DFT results

* W3MoS6O2 [Cm]: PBE+D3(BJ) volume 16.3 Å³ per atom
* ordered Hf0.5Ti0.5Cl4 [P2]: PBE+D3(BJ) volume 26.4 Å³ per atom
* orthorhombic tridymite (SiO2) [C2221]: BKS (force field) volume 14.8 Å³ per atom [observed: volume = 15.08 Å³/atom (diffraction)]
* Sc2InN3 [P-3m1]: DFT-PBE volume 12.0 Å³ per atom
* LiGeNO [Pca21]: MACE-MPA-0 (machine-learned potential) volume 11.4 Å³ per atom
* ordered Zr0.5Ti0.5Si [P21/m]: DFT-PBEsol volume 16.0 Å³ per atom
* TaMn2Al [Fm-3m]: DFT-PBEsol volume 13.1 Å³ per atom
* ordered Sb2Se1.5Te1.5 [P-1]: DFT-PBEsol volume 28.9 Å³ per atom